{"formula": "Pd6BiAs", "sg": "R-3m, rhombohedral", "case": "under uniaxial strain of +0.75% in the [0001] direction", "xc": "PBEsol", "volume [Å³/atom]": 16.0}
{"formula": "Mn2Fe5Co3", "sg": "P2/m, monoclinic", "xc": "PBEsol", "remark": "doubtful", "volume [Å³/atom]": 10.3}
{"formula": "Ti2Ta5", "sg": "R-3m, rhombohedral", "xc": "EAM (force field)", "volume [Å³/atom]": 17.9}
{"formula": "Ga4TeSe3", "sg": "P6_3mc, hexagonal", "case": "under uniaxial strain of +1% in the [1-100] direction", "xc": "PET-OMAD-S+D3(BJ) (machine-learned potential)", "volume [Å³/atom]": 24.2}
{"formula": "Cr2NiB2", "sg": "Immm, orthorhombic", "xc": "MACE-MPA-0 (machine-learned potential)", "volume [Å³/atom]": 8.7}
{"formula": "YSn3N4", "sg": "P6_3/mmc, hexagonal", "xc": "optB88-vdW", "volume [Å³/atom]": 15.2}
{"formula": "Cd3HgSe2Te2", "sg": "Amm2, orthorhombic", "xc": "HSE06", "volume [Å³/atom]": 32.2}
{"formula": "BiSb3S2Se2Te2", "sg": "Pm, monoclinic", "case": "under uniaxial strain of -3.6% in the [100] direction", "xc": "HSE06+D3", "volume [Å³/atom]": 28.5}
{"formula": "K3Cl2Br", "sg": "P-3m1", "xc": "PET-OMAD-S+D3(BJ) (machine-learned potential)", "volume [Å³/atom]": 30.0}
{"formula": "VCu7", "sg": "Fm-3m, cubic", "xc": "HISS", "volume [Å³/atom]": 12.7}
{"formula": "matlockite-type BaFCl", "sg": "P4/nmm, tetragonal", "lab value": "volume = 23.56 Å³/atom (diffraction)", "xc": "PET-OMat-S (machine-learned potential)", "volume [Å³/atom]": 24.3}
{"formula": "TiNb2MoS8", "sg": "Imm2, orthorhombic", "case": "P = 0.5 GPa", "xc": "r2SCAN+D3(BJ)", "volume [Å³/atom]": 18.8}
{"formula": "Cd3Zn2Te5", "sg": "Cm, monoclinic", "xc": "PBEsol", "volume [Å³/atom]": 31.5}
{"formula": "MgZr4N5", "sg": "I4/m", "xc": "r2SCAN+rVV10", "volume [Å³/atom]": 11.7}
{"formula": "Cd2Zn5Te7", "sg": "R3m, rhombohedral", "case": "biaxial ε∥ = +0.5%, (0001) plane", "xc": "PET-OMAD-S (machine-learned potential)", "volume [Å³/atom]": 29.9}
{"formula": "TiCoCu", "sg": "I4mm, tetragonal", "case": "P = 5 GPa", "xc": "PBEsol", "volume [Å³/atom]": 12.0}